Computed values

formula & symmetry & system & method & remark & result & lab value \\
\hline
rhombohedral WSSe & R3m, #160 & - & PBE+D3(BJ) & - & calculated E_g (direct) 1.797 eV & WSSe (alloy, P63/mmc): optical gap = 1.77 eV (1 layer, micro-photoluminescence peak) \\
monoclinic NbVO5 & Cm, #8 & (010) facet, 9.3 Å thick & PBEsol & - & calculated E_g (direct) 1.786 eV & - \\
monoclinic In5GaAl2N8 & Cm, #8 & substitutional Ge on the In site (GeIn) (site 4 of 5), doped with 20% germanium & PBEsol & - & calculated max. energy gap near E_F 0.455 eV; calculated electronic gap between occupied and empty levels 0.000 eV & - \\
orthorhombic GaAlAs2 & Pmn2_1, #31 & - & GW (G0W0@PBE) & - & calculated band-gap energy 1.83 eV & - \\
monoclinic GaAl3B2N6 & Cm, #8 & neutral N-site vacancy (VN) (site 6 of 6), cell size N_atoms = 36 & LDA & - & total spin magnetic moment of the cell 0.955 Bohr magnetons; largest atomic spin magnetic moment 0.306 Bohr magnetons & - \\
orthorhombic HfMo2Si6 & C222, #21 & (001) facet, 13.0 Å thick & PBEsol & - & DOS within ~0.2 eV of E_F 0.400 states/eV per atom & - \\
rhombohedral Sb2Te3 & R-3m, #166 & substitutional Pb on the Sb site (PbSb), -1% (0001) epitaxial strain, dopant fraction 1/14 & revPBE+D3(BJ) & doubtful: it includes the strain energy of another functional's geometry & ΔE_sub -0.35 eV & - \\
NbWMo & Fmm2 & (010) surface, 11.3 Å film & PBEsol & - & E_surf 3.08 J/m^2 & - \\
monoclinic HfSnTe3S & Pm, #6 & - & r2SCAN+D3(BJ) & - & DOS within ~0.4 eV of E_F 0.242 states/eV per atom; energy of mixing ΔE_mix (reference states: HfSnS4 and HfSnTe4, both in space group P2/m) -21.24 meV per atom & - \\
W4Mo & - & film with its surfaces parallel to the (100) planes, approx. thickness: 13 Å, orientation: {211} (parent cubic basis), substitution: Ru for outermost W & PBE & - & electron work function 4.60 eV & - \\
vacancy-ordered double perovskite Rb2TeCl6 & - & (111) facet, 6.1 Å thick & LDA & doubtful: it includes the strain energy of another functional's geometry & E_surf 0.11 J/m^2 & - \\
monoclinic InAlGaN3 & Cm, #8 & - & PBE & - & volume per atom 12.7 Å3/atom & - \\
orthorhombic HfGeO4 & Cmmm, #65 & substitutional Bi on the Ge site (BiGe), 1 out of 4 & HSE06 & - & calculated max. energy gap near E_F 2.043 eV; calculated electronic gap between occupied and empty levels 0.000 eV & - \\
monoclinic Mg3Cd5Se2Te6 & Cm, #8 & substitutional As on the Te site (AsTe) (site 6 of 6), 1 out of 18 & LDA & doubtful & total spin magnetic moment of the cell 0.213 Bohr magnetons; largest atomic spin magnetic moment 0.036 Bohr magnetons & - \\
monoclinic HfZrS4 & P2/m, #10 & ultrathin sheet, 2L & SevenNet-l3i5+D3(BJ) (machine-learned potential) & - & cleaving energy 0.40 J/m^2 & - \\
m-HfO2 & - & (001) facet, 7.8 Å thick & HSE06@PBE & - & ionization potential (IP) 8.46 eV & - \\